First-principles data

Q: What does DD-r2SCANH with spin-orbit coupling give for Ca$_{3}$GeO$_{4}$Cl$_{2}$ (space group Pnma, #62)?
A: The theoretical band gap is 7.66 eV.

As measured, NaBiW2O8 (alloy, I41/a) has a band gap of 3.6 eV (10 K, optical transmission).
Q: What does HSE06 hybrid DFT give for scheelite-type sodium bismuth tungstate (space group I-4, #82)?
A: The theoretical band gap is 4.15 eV.

Task: estimate the HSE06+D3 result for Tl3SbTeSe2 (space group P212121).
Answer: theoretical band gap 1.23 eV

Q: What does r2SCAN+rVV10 give for Hg$_{2}$AsCl$_{2}$ (space group C2/m, #12)?
A: The theoretical band gap is 1.70 eV.

Q: What does HSE06 hybrid DFT give for Li3CaAlTe2Se2 (space group Pnma)?
A: The theoretical band gap is 3.22 eV.

Task: estimate the HSE06 hybrid DFT result for Rb$_{2}$CuRhCl$_{6}$ (space group P-3m1, #164).
Answer: theoretical band gap 1.81 eV

Task: estimate the GW (G0W0@r2SCAN) result for Mg$_{4}$PCl$_{5}$ (space group C2/m, #12) (start: r²SCAN).
Answer: theoretical band gap 3.95 eV

Q: What does HSE06 hybrid DFT give for Sc$_{3}$Te$_{4}$I (space group Cm, #8)?
A: The theoretical band gap is 1.01 eV.

Experiment gives NaVO3 (C2/c) a band gap of 3.1 eV (powder, 295 K, diffuse reflectance).
Task: estimate the HSE06 hybrid DFT result for α-sodium metavanadate (space group C2/c, #15).
Answer: theoretical band gap 4.87 eV

Q: What does HSE06 hybrid DFT give for Pr$_{3}$ZnPO$_{4}$ (space group R-3m, #166) (remark: 4f levels left out)?
A: The theoretical band gap is 2.44 eV.

Q: What does DFT (PBE) give for LiOs (space group P4/nmm, #129)?
A: The theoretical band gap is 0.00 eV.

Q: What does r2SCAN+rVV10 give for Y$_{2}$CuO$_{2}$I$_{3}$ (space group P2$_{1}$/m, #11) (spin-unpolarized)?
A: The theoretical band gap is 1.55 eV.

In the lab, Rh2O3 (R-3c) shows an optical gap of 1.22 eV (corundum, 298 K, indirect, reflectance).
Q: What does HSE06 hybrid DFT give for corundum-type rhodium(III) oxide?
A: The theoretical band gap is 2.53 eV.

Q: What does r2SCAN meta-GGA give for Rh5AuAl4 (space group P4/mmm)?
A: The theoretical band gap is 0.00 eV.

Q: What does HSE06 hybrid DFT give for LaInS$_{2}$ (space group R-3m, #166)?
A: The theoretical band gap is 1.98 eV.

Task: estimate the HSE06 hybrid DFT result for NaAs$_{4}$O$_{6}$Cl (space group P6/mmm, #191).
Answer: theoretical band gap 4.53 eV

Q: What does r2SCAN meta-GGA give for Rh$_{3}$Zn$_{2}$Ge (space group P4/nmm, #129)?
A: The theoretical band gap is 0.00 eV.

As measured, LiGaS2 (Pna21) has a band gap of 4.15 eV (orthorhombic Pna21, single crystal, optical absorption).
Q: What does HSE06 hybrid DFT give for orthorhombic lithium thiogallate?
A: The theoretical band gap is 4.30 eV.

Task: estimate the vdW-DF-cx result for Li$_{2}$PdCl$_{6}$ (space group P-31m, #162).
Answer: theoretical band gap 0.74 eV

Q: What does HSE06 hybrid DFT give for BaIn2SiSe6 (space group I422)?
A: The theoretical band gap is 2.79 eV.

Q: What does r2SCAN meta-GGA give for KYTh$_{3}$As$_{5}$ (space group R3m, #160)?
A: The theoretical band gap is 0.00 eV.

Task: estimate the HSE06 hybrid DFT result for RbLuSe2 (space group P63/mmc).
Answer: theoretical band gap 2.83 eV

Task: estimate the r2SCAN meta-GGA result for CsAcMo$_{2}$O$_{8}$ (space group I-4, #82).
Answer: theoretical band gap 3.89 eV

Q: What does r2SCAN+rVV10 give for Cd$_{2}$SnF$_{6}$ (space group P-31m, #162)?
A: The theoretical band gap is 2.61 eV.

Task: estimate the r2SCAN meta-GGA result for CeTaC$_{2}$ (space group Pmmn, #59).
Answer: theoretical band gap 0.00 eV

As measured, LiBO2 (P21/c) has an optical gap of 7.56 eV (vacuum-UV transmission cutoff).
Task: estimate the rev-vdW-DF2 result for tetragonal lithium metaborate.
Answer: theoretical band gap 7.30 eV

Task: estimate the HSE06 hybrid DFT result for Al2TeS2 (space group Cmc21).
Answer: theoretical band gap 3.09 eV

Task: estimate the DD-r2SCANH with spin-orbit coupling result for CsSr$_{2}$Nb$_{3}$O$_{10}$ (space group P4/mmm, #123).
Answer: theoretical band gap 3.80 eV

Q: What does HSE06 hybrid DFT give for ZnZrSb$_{2}$O$_{8}$ (space group P2, #3)?
A: The theoretical band gap is 4.26 eV.

Q: What does r2SCAN+rVV10 give for Na$_{3}$TaBr$_{2}$F$_{6}$ (space group P-1, #2)?
A: The theoretical band gap is 3.72 eV.

Task: estimate the r2SCAN+rVV10 result for La$_{3}$Ac$_{2}$Ni$_{6}$Si$_{6}$ (space group I4/mmm, #139).
Answer: theoretical band gap 0.00 eV

Task: estimate the DD-r2SCANH with spin-orbit coupling result for CaSbO$_{2}$I (space group Cmcm, #63).
Answer: theoretical band gap 4.24 eV